Within BEEF-vdW, Al4NP2Sb in Amm2, No. 38 is found to have a cell volume per atom of 19.9 Å3/atom.
Mn4Pt2ZnCu in C222 was studied in DFT (PBEsol), where its net spin moment equals 0.02 μ_B/atom.
Within HSE06+D3, C20H10N2 in P-1, No. 2 (at a pressure of 2 GPa) is found to have a calculated band gap of 1.40 eV.
Au2AsSe in R-3m, No. 166 was studied in PET-MAD-S 1.6 (machine-learned potential), where its incompressibility equals 96 GPa.
Within DFT (PBEsol), α-copper gallium oxide (uniaxially strained by +1.5% along [11-20]) is found to have a cell volume per atom of 11.0 Å3/atom. When unstrained CuGaO2 (R-3m) is measured, the volume is 11.32 Å³/atom (diffraction).
Within MACE-MPA-0 (machine-learned potential), Ce2ZnNiN in P4/mmm is found to have a formation enthalpy of -0.43 eV/atom.
AlB2-type chromium diboride in P6/mmm, No. 191 (biaxially strained by +3% in the (0001) plane) was studied in LDA (VWN), where its calculated band gap equals 0.00 eV. In the lab, unstrained CrB2 (P6/mmm) shows a band gap of 0 eV (a metal, no gap).
the hafnium aluminum carbide HfAl2C2 in P3m1, No. 156 was studied in DFT (PBEsol), where its density equals 6.498 g/cm³, its average distance from each atom to its closest neighbor equals 2.114 angstrom, its a equals 3.195 angstrom, its c equals 14.83 angstrom and its mean radius of the first coordination shell around the aluminum site equals 2.111 angstrom.
Si2H7NS in Cc, No. 9 (biaxially strained by +1.5% in the (001) plane) was studied in hybrid DFT (HSE06), where its calculated band gap equals 4.06 eV.
Within DFT (r2SCAN), the iron gallium nitride Fe6Ga2N in P4/mmm, No. 123 (biaxially strained by +0.8% in the (001) plane) (remark: doubtful) is found to have an E(ε) − E(0) of 1.310 meV/atom and an average in-plane stress (tensile positive) of 1.865 GPa.
Within hybrid DFT (HSE06), Sc8Te3Se9 in C2 is found to have a shortest Te–X distance (X in the first shell) of 2.856 angstrom and a maximum distance from Te to its first-shell neighbors of 2.912 angstrom.
ScWO4 in Cmmm was studied in r2SCAN-L, where its cell volume per atom equals 11.7 Å3/atom.
Within PBEsol+SOC, UFeS3 in Cmcm (+2.4% uniaxial strain along [001]) is found to have a density of states within about 0.2 eV of the Fermi energy of 1.401 states/eV per atom, a maximum spin magnetic moment on a single atom of 1.525 Bohr magnetons and a maximum magnitude of the site-projected orbital moment of 1.845 Bohr magnetons.
CrSe in Cmcm was studied in hybrid DFT (HSE06), where its maximum spin magnetic moment on a single atom equals 3.861 Bohr magnetons. Experimentally, CrSe (P63/mmc) has an ordered moment of 2.9 μB (powder, for Cr, in the basal plane, neutron diffraction).
Within DFT (PBEsol), Sr2RuAlS6 in Fm-3m is found to have a formation enthalpy of -0.96 eV/atom.
Within hybrid DFT (HSE06), MnN2S2 in P-3m1, No. 164 is found to have a net spin moment of 0.60 μ_B/atom.
Within SevenNet-l3i5 (machine-learned potential), Li2ZnGeTe4 in I-42m is found to have a formation enthalpy of -0.52 eV/atom.
MgRh4ZnGa2 in P4/mmm (P4/mmm order with 33% unlike pairs) was studied in SOGGA (remark: doubtful: it includes the strain energy of another functional's geometry), where its energy per atom referenced to the P4/mmm-ordered phase with 100% unlike pairs equals 13.43 meV/atom.
Within hybrid DFT (HSE06), A15 V3Sn (uniaxially strained by -1.2% along [111]) is found to have a calculated band gap of 0.00 eV. In the lab, unstrained V3Sn (Pm-3n) shows a band gap of 0 eV (a metal, no gap).
Ni2Al3 intermetallic in I4/mmm, No. 139 (uniaxially strained by +2.4% along [100]) was studied in AM05, where its density of states within about 0.2 eV of the Fermi energy equals 0.267 states/eV per atom.
the chromium hafnium tantalum carbide Cr3Hf2Ta3C8 in P2/m, No. 10 (+4.5% axial strain along [001] at fixed cross-section) was studied in DFT (r2SCAN), where its net spin moment equals 0.44 μ_B/atom.
the rubidium molybdenum sulfide Rb4MoS4 in P-43m, No. 215 was studied in SevenNet-l3i5 (machine-learned potential) (remark: without LO-TO splitting), where its top zone-centre optical mode equals 357 1/cm.
V2W5 intermetallic in C2/m, No. 12 was studied in PBEsol+DMFT, where its largest long-lived d-shell local moment in the paramagnetic state equals 0.074 Bohr magnetons, its largest equal-time local magnetic moment of any d shell equals 1.781 Bohr magnetons and its m*/m_band equals 1.082.
Ti3ZrS3Se5 in Cm was studied in rev-vdW-DF2, where its density of states within about 0.4 eV of the Fermi energy equals 0.319 states/eV per atom.